In<sub>2</sub>CO [#123] ((001) plane strained biaxially by -2%) was studied in PBE+D4, where its average electron speed at the Fermi level equals 8.339 10⁵ m/s. rhombohedral BaTiO<sub>3</sub> (-1.2% [1-100] uniaxial strain) was studied in rigid-ion Morse (force field) (remark: doubtful), where its V/N equals 13 Å³/atom. In experiments on unstrained BaTiO3 (R3m), the volume is 12.83 Å³/atom (diffraction). Within DFT-LDA, MoCSi [#107] is found to have an average DOS within approximately ±0.2 eV of the Fermi level of 0.633 states/eV per atom and an average electron speed at the Fermi level of 4.615 10⁵ m/s. GeBiSbTe4 [R3m, #160] was studied in rev-vdW-DF2, where its lattice parameter a equals 4.322 Å, its c-axis length equals 40.12 Å, its ρ<sub>calc</sub> equals 7.014 g/cm³, its average nearest-neighbour interatomic distance equals 3.021 Å, its minimum first-shell coordination distance d<sub>min</sub> of Ge equals 2.905 Å and its maximum first-shell bond length around germanium equals 3.077 Å. MnNiCo6 [P4/mmm] was studied in MEAM (force field) (remark: without LO-TO splitting), where its highest-frequency Γ mode without LO–TO splitting equals 283 1/cm. Within r2SCAN meta-GGA, In2Ga3TlSb6 [Pmm2] is found to have a theoretical energy band gap of 0.0 eV. Within DFT (PBEsol), hawleyite (CdS) (remark: without LO-TO splitting) is found to have a highest-frequency Γ mode without LO–TO splitting of 232 1/cm. In experiments on CdS (F-43m), the highest zone-centre phonon is 246 cm⁻¹ (film, 4.1 nm, 100 K, in situ resonant Raman). CoNi4Si10 [R-3m] (+1.5% uniaxial strain along [0001]) was studied in GFN1-xTB (tight binding), where its elastic strain energy equals 0.796 meV atom⁻¹ and its tension-positive uniaxial stress equals 0.821 GPa. Mg<sub>3</sub>Zn<sub>5</sub>S<sub>4</sub>Se<sub>4</sub> [#6] (uniaxially strained by +1.5% along [010], zero transverse strain) was studied in MACE-MPA-0 (machine-learned potential), where its elastic strain energy equals 1.438 meV atom⁻¹ and its tension-positive uniaxial stress equals 1.306 GPa. Within PET-MAD-S 1.6 (machine-learned potential), indium gallium nitride (In<sub>5</sub>GaN<sub>6</sub>) [#156] (-1% [0001] uniaxial strain) is found to have an elastic strain energy of 0.886 meV atom⁻¹ and a tension-positive uniaxial stress of -1.918 GPa. As3SbSeTe5 [Cm] was studied in DFT (PBEsol), where its theoretical energy band gap equals 0.2 eV. Within HSEsol, cubic RbMgF<sub>3</sub> is found to have a theoretical energy band gap of 9.4 eV. Within r2SCAN+rVV10, GeSn<sub>2</sub>N<sub>4</sub> [#122] (under 4 GPa pressure) is found to have a theoretical minimum direct band gap of 1.565 eV. Within HSE06 hybrid DFT, TiSi<sub>5</sub>C<sub>6</sub> [#156] is found to have a theoretical minimum direct band gap of 1.996 eV. ThGeSe [#139] was studied in DFT (PBEsol), where its V/N equals 23 Å³/atom. Within PET-OMAD-S (machine-learned potential), Hf3NbAlSi3 [Pm] is found to have a bulk elastic modulus of 143 GPa. Ge<sub>2</sub>ZrSiO<sub>6</sub> [#25] (under 3 GPa pressure) was studied in DFT (PBEsol), where its theoretical energy band gap equals 1.6 eV. zinc-blende GaSb [F-43m] (+3% uniaxial strain along [111]) was studied in rev-vdW-DF2, where its frequency of the lowest Γ-point optical mode (negative values denote imaginary frequencies) equals 194.2 1/cm. Within DFT (PBE), FeMn<sub>2</sub>Sn intermetallic [#225] is found to have a magnetic moment per atom of 2.0 μB per atom. Measurements on FeMn2Sn (alloy, P63/mmc) find a saturation moment per atom of 1.045 μB (5 K, neutron powder diffraction). Mg3B2O6 [Pnnm] was studied in DFT (PBEsol), where its lattice parameter a equals 4.503 Å, its unit cell dimension b equals 5.378 Å, its c-axis length equals 8.426 Å, its ρ<sub>calc</sub> equals 3.101 g/cm³, its average nearest-neighbour interatomic distance equals 1.571 Å and its minimum first-shell coordination distance d<sub>min</sub> of Mg equals 2.044 Å. Experiment gives it a = 4.497, b = 5.398, c = 8.416 Å (diffraction, on the paper's own axes) and a density of 3.11 g/cm³ (kotoite). Nb [Fm-3m] was studied in rSCAN, where its V/N equals 19 Å³/atom. In the lab, Nb (Im-3m) shows a volume of 17.98 Å³/atom (diffraction). hafnium zirconium titanium nitride (HfZr<sub>2</sub>Ti<sub>3</sub>N<sub>6</sub>) [#12] ((001) plane strained biaxially by -1.5%) was studied in PET-OMat-S (machine-learned potential), where its elastic strain energy equals 7.703 meV atom⁻¹ and its mean in-plane stress σ<sub>∥</sub> (positive = tensile) equals -7.689 GPa. Within revPBE, PtAl4 [I4/m] (remark: doubtful: it includes the strain energy of another functional's geometry) is found to have an E<sub>form</sub> of -0.4 eV/atom. alpha-PbO2-type SnO<sub>2</sub> [#60] was studied in PBE+D3 (remark: doubtful), where its reciprocal of the direction-averaged inverse hole effective mass equals 2.294 m_0.